Computed values

Sc₃Ni₄Zn₂ in C2/m, on the lattice of Sc3Pd4Zn2
functional: PET-OMat-S (machine-learned potential)
bulk modulus K: 42 GPa

ZrNi₂Ge in P6₃/mmc, +2.4% biaxial strain in the (0001) plane
functional: DFT (r2SCAN)
out-of-plane strain normal to (0001): -1.645 %

C4H6N4O3S2 in P-1, at 1 GPa
functional: MACE-MPA-0+D3(BJ) (machine-learned potential)
remark: doubtful: it relaxed to a cell whose proportions differ from the given one's by over 8%
mean atomic volume: 10.6 A^3/atom
experiment: C4H6N4O3S2 (P-1) at ambient pressure: volume = 10.81 Å³/atom (100 K, diffraction)

NiCu₆Ge in P6̄m2
functional: SevenNet-l3i5 (machine-learned potential)
lowest Γ-point phonon frequency excluding acoustic modes (imaginary reported as negative): 88.53 cm⁻¹

Ca2Ge3O8 in C2/m
functional: WC
remark: doubtful
direction-averaged hole mass mh (harmonic mean): 2.411 mₑ

Ba2NiF6 in P-3m1
functional: MN15
largest single-site spin moment (m_max): 1.754 μB
experiment: Ba2NiF6 (tetragonal, I4/mmm): ordered moment = 1.9 μB (for Ni, 4.2 K)

VRuNiPt in Pmmm
functional: OFR2
calculated Eg: 0.00 eV

Ag2HgSnS2Te2 in C2
functional: PET-MAD-S 1.6 (machine-learned potential)
E_f: -0.24 eV/atom

Pb₄ZnSeTe₄ in I4/mmm
functional: DFT-PBEsol
mean atomic volume: 31.2 A^3/atom

Ta₂Cr₃Ru in R3̄m
functional: DFT-PBEsol
electronic density of states near the Fermi level (within about 0.2 eV): 1.441 states/eV per atom

In₄NAs₃ in P3m1, +2% uniaxial strain along [0001]
functional: SevenNet-l3i5 (machine-learned potential)
mean atomic volume: 26.0 A^3/atom

Y₄Au₄SiGe₃ in Cm, -1.2% biaxial strain in the (010) plane
functional: DFT (r2SCAN)
longest Si–X distance (X = first-shell neighbor): 2.536 angstrom
out-of-plane strain normal to (010): 1.066 %

NbTa8 in I4/mmm
functional: DFT-PBEsol
electronic density of states near the Fermi level (within about 0.2 eV): 1.369 states/eV per atom

Zn₆N in P3̄1m
functional: DFT-PBEsol
calculated density: 7.053 g/cc
mean NN distance: 2.085 angstrom
lattice constant a: 5.068 angstrom
unit-cell edge length c: 4.301 angstrom
Zn-site bond distance averaged over the first neighbor shell: 2.085 angstrom

Nb₄Co₃Ni₃Ti₂ in Pm
functional: DFT (r2SCAN)
mean atomic volume: 13.6 A^3/atom

Ir₅CuAl₄ in P4/mmm
functional: hybrid DFT (HSE06)
calculated Eg: 0.00 eV

C₈H₁₂Cl₄N₄O₂V₂ in P1̄, at 0.5 GPa
functional: rVV10
magnetic moment: 0.06 Bohr magnetons per atom

UCu₂Si₂ in I4/mmm
functional: MACE-MPA-0 (machine-learned potential)
E_f: -0.31 eV/atom

TiWSi₄ in P4/nmm
functional: DFT (r2SCAN)
mean atomic volume: 13.7 A^3/atom

Mo2NiCuAl6 in Amm2
functional: LAK
remark: doubtful: it includes the strain energy of another functional's geometry
E_f: -0.20 eV/atom

SrCaFeGeO₆ in I4̄m2
functional: PBEsol+DMFT
largest persistent d-electron local moment in the paramagnet: 3.726 μB
largest instantaneous d-electron local moment: 3.889 μB

CsY₂TlTe₄ in P6̄m2
functional: DFT (LDA)
remark: doubtful: it includes the strain energy of another functional's geometry
E_f: -1.20 eV/atom

ordered InTe₀.₅Se₀.₅ in Fmmm
functional: SCAN+rVV10
E_f: -0.39 eV/atom

OsIn₃ in P4₂/mnm
functional: BEEF-vdW
θD from the mean sound velocity: 268.7 K

Rb₂CaMgBi₂ in P4̄m2
functional: DFT-PBEsol
lowest Γ-point phonon frequency excluding acoustic modes (imaginary reported as negative): 50.16 cm⁻¹

RbAuSe in Cmcm, +1% biaxial strain in the (001) plane
functional: DFT-PBEsol
mean atomic volume: 32.3 A^3/atom
experiment: unstrained RbAuSe (Cmcm): volume = 31.76 Å³/atom (diffraction)

CrNi2Al in Pm-3m
functional: DFT (r2SCAN)
remark: not the ground state
magnetic moment: 1.11 Bohr magnetons per atom

Ba₂SnTe₃ in P3̄m1
functional: DFT (r2SCAN)
CBM effective mass: 0.29 mₑ

Y₄TiSb₅ in I4/m
functional: MACE-MPA-0 (machine-learned potential)
remark: without LO-TO splitting
top zone-centre optical mode: 172 cm⁻¹

Sn₃Se₄ in P2₁/c
functional: rVV10
remark: without LO-TO splitting
top zone-centre optical mode: 163 cm⁻¹

ordered AlTe₀.₅Se₀.₅ in P6̄m2
functional: HSE06+D3
calculated lowest direct band-gap energy E_dir: 2.119 eV

Hf₅In₁₁ in P4mm, on the lattice of Ti5In11
functional: DFT (r2SCAN)
electronic density of states near the Fermi level (within about 0.4 eV): 0.345 states/eV per atom